Calculated properties

antiperovskite InNTi3, uniaxial strain ∥ [001]: +1.5% by DFT (PBEsol) (remark: without LO-TO splitting) => highest phonon wavenumber at q = 0 (without LO–TO splitting) 616 cm^-1
BiFr2P2 (Fmmm) by HSE06 hybrid DFT => heat of formation -0.3 eV/atom
LiNaTe (P-62m) by DD-RSH-CAM => calculated minimum vertical band gap 3.508 eV
MgCdZn5Se7 (R3m) by DFT (PBEsol) => direction-averaged hole mass m_h (harmonic mean) 0.356 mₑ
BaGa2S2Se2 (Cccm), on the lattice of BaAl2S2Se2 by HSE06 hybrid DFT => calculated minimum vertical band gap 3.316 eV
BeTe2Zn (P-4m2) by HSE12s => calculated minimum vertical band gap 2.796 eV
Si7Ge9 (P3m1), +2.4% uniaxial strain along [0001] by r2SCAN meta-GGA => lowest optical-branch frequency at the BZ center (negative for an imaginary mode) 39.74 cm^-1
Ga4Al2PSb5 (P3m1) by SevenNet-0 (machine-learned potential) => elastic stiffness constant C44 16.42 GPa, Poisson's ratio ν_H in the Hill approximation 0.324, empirically estimated Vickers hardness 2.721 GPa, longitudinal wave velocity of the polycrystalline aggregate 3.834 km s⁻¹, polycrystalline shear wave velocity 1.956 km s⁻¹, Debye characteristic temperature from elastic data 213.4 K
Cd3Mg3S4Se2 (P3m1) by HSE06 hybrid DFT => calculated E_g 2.8 eV
MgPbYZn2 (I-4m2) by vdW-DF-C09 => average volume per atom 21 Å³/atom
A15 V3Ge (Pm-3n), -1% uniaxial strain along [001] by PET-OMAD-S (machine-learned potential) => average volume per atom 13 Å³/atom; vs experiment: unstrained V3Ge (Pm-3n): volume = 13.61 Å³/atom (diffraction)
Li2SSe2TeTl2 (P1) by HSEsol => electron effective mass 0.21 mₑ